Computed values

At the DFT (PBEsol) level, TiZrSi2Ge2 (P2, no. 3) shows an enthalpy of formation of -0.59 eV per atom.
At the r²SCAN+rVV10 level, a sheet of 2H-molybdenum(IV) telluride (2 layers) shows an IP of 5.05 eV. In the lab, MoTe2 (P63/mmc) shows an ionisation energy of 4.9 eV ((0001) face, photoemission).
At the DFT (r2SCAN) level, the (111) surface of L12 hafnium trialuminide (11.7 Å film) (remark: doubtful: it includes the strain energy of another functional's geometry) shows a surface formation energy of 1.09 J/m2.
According to DFT (PBEsol), a neutral tungsten-on-bismuth antisite (site 2 of 2) in WZrBi2O8 (C2, no. 5) (24-atom cell) has an average outward relaxation of the first-neighbor shell around the defect of -0.255 Å and a maximum change in position of a host atom of 0.512 Å.
At the rev-vdW-DF2 level, a sheet of Bi2MnS2Te2 (R3m, no. 160) (2 layers) shows a net spin moment of 0.71 μ_B/atom.
At the TPSS level, indium replacing tin (4-fold site) in spinel tritin tetranitride (Fd-3m, no. 227) (1 in 12) shows a calculated max. energy gap near EF of 0.450 eV and a calculated gap between the highest occupied and lowest unoccupied levels of 0.000 eV. In the lab, undoped Sn3N4 (γ, spinel, Fd-3m) shows a band gap of 1.6 eV (direct, approximate).
At the WC level, gold replacing mercury in Tl2HgC2 (P-3m1, no. 164) (25% Au) shows a DOS within ~0.4 eV of EF of 0.527 states/eV per atom.
According to DFT (r2SCAN), lead replacing indium in AlInN2 (I-42d, no. 122) (1 in 8) has a calculated gap between the highest occupied and lowest unoccupied levels of 0.000 eV.
According to PBE+D3, Al4As3Sb (Pmm2) has an electron effective mass of 0.20 m_e.
At the DFT-LDA level, a (100) film of Ga3Zr (about 10 Å thick, with Cd for the outermost Ga) shows a DOS within ~0.2 eV of EF of 0.640 states/eV per atom.
At the B3LYP level, Li3NaH4 (Pm-3m, no. 221) shows a calculated band gap of 5.27 eV.
At the HSE06@PBE level, the neutral nitrogen vacancy (next to 2 Ge and 1 Si) in GeSiN2O (Cm, no. 8) (30-atom cell) shows a calculated max. energy gap near EF of 1.867 eV, a calculated gap between the highest occupied and lowest unoccupied levels of 1.086 eV, a cell spin magnetic moment of 1 μ_B and a largest local spin magnetic moment μ_spin of 0.120 μ_B.
According to PBE+D3(BJ), a sheet of ε-gallium monoselenide (3 layers) has an EA of 4.06 eV. Measurements on GaSe (phase not stated) find an electron affinity of 3.35 eV.
According to PW91, the (10-10) surface of Ni2MgO3 (P-3m1, no. 164) (7.7 Å film) (remark: doubtful) has an electron work function of 4.65 eV.
At the HSE06@PBE level, orthorhombic tridymite (silicon(IV) oxide) (C2221, no. 20) shows a calculated band gap of 7.41 eV. Experiment gives SiO2 (phase not stated) a band gap of 9.0 eV (indirect).
According to DFT (PBE), Ga2PSb (Pmc21, no. 26) has a bulk elastic modulus of 57 GPa.
At the EAM (force field) level, the (010) surface of MoWTa2 (Immm, no. 71) (9.2 Å film) shows a surface formation energy of 2.20 J/m2.
At the hybrid DFT (HSE06) level, the (001) surface of rutile titanium(IV) oxide (7.4 Å film) shows an EA of 3.57 eV. Measurements on TiO2 (rutile, P42/mnm) find an electron affinity of 4 eV.
At the PET-OMat-S (machine-learned potential) level, Al6Cu2NiCo (P3m1, no. 156) shows an elastic stiffness constant C44 of 74.33 GPa.
According to DFT (PBE), Br substituting for Se (site 1 of 5) in MnZn4Se5 (R3m) (20% Br) has a lattice parameter a of 4.052 Å, a lattice constant c of 51.49 Å, an average distance from the impurity site to the 4 nearest atoms of 2.701 Å and a per-atom volume change ΔV/V0 of 1.757 %.
According to DFT-LDA, a sheet of BP (boron monophosphide) (P63/mmc, no. 194) (3 layers) (remark: doubtful: the gap is so narrow that the bands may be crossed or inverted) has a calculated direct gap Eg,dir of 0.025 eV. As measured, BP (F-43m) has a smallest direct gap of 4.25 eV (film, photo- and electroreflectance).
At the PBE+D3(BJ) level, a sheet of Mo2ReS5Se (Cm) (2 layers) (remark: doubtful) shows an electron work function of 4.02 eV.
According to PW91, Zr3Mg (Pm-3m, no. 221) has a calculated band gap of 0.00 eV.
According to PBE+D3(BJ), a neutral Se vacancy (site 1 of 3) in TiSn2Se6 (P-3m1) (36-atom cell) (remark: doubtful: the cells may differ in a second way, such as a distortion that only some of them made, so their differences needn't come from the stated change) has an average outward relaxation of the first-neighbor shell around the defect of 0.006 Å and a maximum change in position of a host atom of 0.639 Å.